Computed values

DFT (r2SCAN) gives CuBC4N4 (copper(I) tetracyanoborate) (P-43m) (-1.6% (001) biaxial strain) a cell volume per atom of 15.5 Å^3/atom.

DFT-LDA gives Sr2PdH4 (I4/mmm) a cell volume per atom of 13.8 Å^3/atom.

DFT (PBEsol) predicts that Ba2ZnO3 (Pnma) (on the lattice of Sr2ZnO3) (remark: without LO-TO splitting) has a top zone-centre optical mode of 554 1/cm.

DFT (PBEsol) gives Nb2GaSb3 (P-4m2) (remark: without LO-TO splitting) a top zone-centre optical mode of 244 1/cm.

WC predicts that VWCu2 (Cmmm) (in the VWIr2 lattice) has a N(E) within ~0.2 eV of E_F of 1.114 states/eV per atom and an average band velocity magnitude at E_F of 2.707 10⁵ m/s.

r2SCAN+rVV10 predicts that VPb2I6 (C2/m) (on the lattice of VSn2I6) has a largest local magnetic moment (spin contribution) of 2.803 Bohr magnetons.

HSE06+D3(BJ) gives Ti4S5Te3 (P3m1) a calculated energy band gap of 0.00 eV.

HSEsol gives Sr2CaAu (Amm2) a N(E) within ~0.2 eV of E_F of 0.594 states/eV per atom and an average band velocity magnitude at E_F of 4.055 10⁵ m/s.

DFT (r2SCAN) gives Sc4Zr2Al2ON (I4/mmm) an elastic stiffness coefficient c33 of 217.2 GPa, an elastic stiffness coefficient c44 of 65.37 GPa, a Voigt-Reuss-Hill Poisson ratio ν_VRH of 0.257, a v_L (polycrystal) of 7.101 km/s, a polycrystalline transverse sound velocity of 4.062 km/s and a θ_D from elastic constants of 522.2 K.

LDA (VWN) predicts that V2WB6 (R-3m) has a N(E) within ~0.2 eV of E_F of 0.470 states/eV per atom.

PBEsol+SOC predicts that YIn2S3 (P-3m1) has a N(E) within ~0.2 eV of E_F of 0.377 states/eV per atom.

hybrid DFT (HSE06) gives CaIn3Zn (I4mm) a calculated energy band gap of 0.00 eV.

DFT (PBEsol) gives RaAu2Cl6 (Immm) a heat of formation of -1.04 eV per atom.

DFT-LDA gives fct iron platinum a N(E) within ~0.2 eV of E_F of 0.769 states/eV per atom, an average band velocity magnitude at E_F of 4.448 10⁵ m/s, a near-E_F spin polarization of -13.41 % and a largest local magnetic moment (spin contribution) of 2.699 Bohr magnetons. Experimentally, it has an ordered moment of 2.8 μB (for Fe, by neutron diffraction, on a bulk sample).

DFT (PBEsol) predicts that InLuZn (P-62m) (in the MgLuZn lattice) (remark: without LO-TO splitting) has a top zone-centre optical mode of 180 1/cm.

hybrid DFT (HSE06) gives MnCo2Ge (Fm-3m) a net magnetization of 1.38 μB/atom. Measurements on it find a saturation moment per atom of 1.28 μB.

DFT (PBEsol) predicts that MgO2 (Cmcm) has a cell volume per atom of 10.2 Å^3/atom.

DFT (PBEsol) predicts that PtN2 (platinum pernitride) (Pa-3) (+0.8% (001) biaxial strain) has a strain energy of 3.054 meV atom⁻¹ and a mean in-plane stress (negative in compression) of 6.502 GPa.

DD-r2SCANH+SOC gives Li2Tl2STe3 (C2) (-1% (001) biaxial strain) a calculated minimum vertical band gap of 1.388 eV.

DFT (r2SCAN) predicts that Au2In2BiSb (P-4m2) (+3% (001) biaxial strain) has an ε_⊥ (normal to the (001) plane) of -3.303 %.

PBE0-1/3 gives ZnCdO2 (P-4m2) (remark: doubtful: it includes the strain energy of another functional's geometry) a mixing energy relative to ZnO and CdO in the F-43m structure of 28.09 meV atom⁻¹.

GFN1-xTB (tight binding) predicts that InGa2P3 (P3m1) ((0001) in-plane biaxial strain of +1.6%, no out-of-plane cell relaxation) has a strain energy of 5.972 meV atom⁻¹ and a mean in-plane stress (negative in compression) of 2.461 GPa.

r2SCAN+D3(BJ)-ATM gives LaZrSbO6 (P312) a heat of formation of -2.95 eV per atom.

DFT-LDA predicts that VMoNbS6 (Cm) ((001) in-plane biaxial strain of +2%, no out-of-plane cell relaxation) has a N(E) within ~0.2 eV of E_F of 0.482 states/eV per atom, a strain energy of 11.36 meV atom⁻¹ and a mean in-plane stress (negative in compression) of 4.885 GPa.